According to DFT-r2SCAN, Nb2W2As3P5 (Cm, #8) ([010] axis strained uniaxially by +2%) (remark: doubtful: the average over energy may be far from the value at the Fermi level itself, and can even change the other way) has an electronic density of states near the Fermi level (within about 0.4 eV) of 0.298 states/eV per atom.
At the PBE+D3(BJ) level, Ga2InB3N6 (P3m1, #156) shows an electronic density of states near the Fermi level (within about 0.4 eV) of 0.218 states/eV per atom.
According to MS2, Re3MoO12 (P4/mmm) (remark: doubtful) has an electronic density of states near the Fermi level (within about 0.4 eV) of 0.204 states/eV per atom.
According to DFT-r2SCAN, Pd4Au3Ag2Cd3 (P-3m1, #164) (with the lattice vectors of Pd4Au3Ag2In3) has an electronic density of states near the Fermi level (within about 0.4 eV) of 0.317 states/eV per atom.
According to rev-vdW-DF2, WRe3Se2Te6 (P3m1, #156) has an electronic density of states near the Fermi level (within about 0.4 eV) of 0.654 states/eV per atom and a spin polarisation in the vicinity of the Fermi level of 6.01 %.
According to DFT-PBE, NiAs-type CrSb has an electronic density of states near the Fermi level (within about 0.4 eV) of 0.583 states/eV per atom, a spin polarisation in the vicinity of the Fermi level of 27.62 % and a largest local spin magnetic moment μ_spin of 2.609 μB. Measurements on CrSb (P63/mmc) find an ordered moment of 3.2 μB (for Cr, give or take 0.4, at 25 K, by polarised neutron diffraction, on a single crystal).
According to DFT (LDA), Re4S3Se4Te (Cm, #8) has an electronic density of states near the Fermi level (within about 0.4 eV) of 0.324 states/eV per atom.
At the rev-vdW-DF2 level, AlB3N4 (P-6m2) (at 4 GPa) shows an electronic density of states near the Fermi level (within about 0.4 eV) of 0.162 states/eV per atom.
According to PBE+D3, Sn6C5 (C2/m, #12) (under +6.75% shear between [010] and [001]) has an electronic density of states near the Fermi level (within about 0.4 eV) of 0.308 states/eV per atom, a strain energy per atom of 13.39 meV atom⁻¹ and a τ_shear of 4.034 GPa.
According to DFT-PBEsol, La11Ni4In9 (Cmmm) (+3.38% shear strain between [001] and [010]) has an electronic density of states near the Fermi level (within about 0.4 eV) of 0.740 states/eV per atom, a strain energy per atom of 3.582 meV atom⁻¹ and a τ_shear of 1.290 GPa.
According to DFT (LDA), MgCuO2 (P3m1, #156) (ordered P3m1 structure with 25% unlike-atom pairs) has an electronic density of states near the Fermi level (within about 0.4 eV) of 0.593 states/eV per atom and a largest local spin magnetic moment μ_spin of 0.002 μB.
At the TPSS level, V3Ti3Al2C4 (P3m1, #156) (under +1.5% shear between [0001] and [1-100]) shows an electronic density of states near the Fermi level (within about 0.4 eV) of 0.437 states/eV per atom.
According to DFT-PBEsol, NbSi5C6 (P3m1, #156) (ε_biax = +0.8% in the (0001) plane) has an electronic density of states near the Fermi level (within about 0.4 eV) of 0.195 states/eV per atom, a strain energy per atom of 1.925 meV atom⁻¹ and a mean in-plane stress σ∥ (positive = tensile) of 4.107 GPa.
According to r²SCAN+rVV10, Zr5TiN6 (C2/m, #12) ([001] axis strained uniaxially by +1.5%) has an electronic density of states near the Fermi level (within about 0.4 eV) of 0.353 states/eV per atom.
At the r²SCAN+rVV10 level, Ti2CN (Cmmm, #65) (under +3.6% shear between [001] and [100]) shows an electronic density of states near the Fermi level (within about 0.4 eV) of 0.305 states/eV per atom.
At the r²SCAN+rVV10 level, Pt3Ni4Ge3Si (P3m1, #156) ((0001) biaxial strain, ε∥ = +1.6%, ε⊥ = 0) shows an electronic density of states near the Fermi level (within about 0.4 eV) of 0.432 states/eV per atom.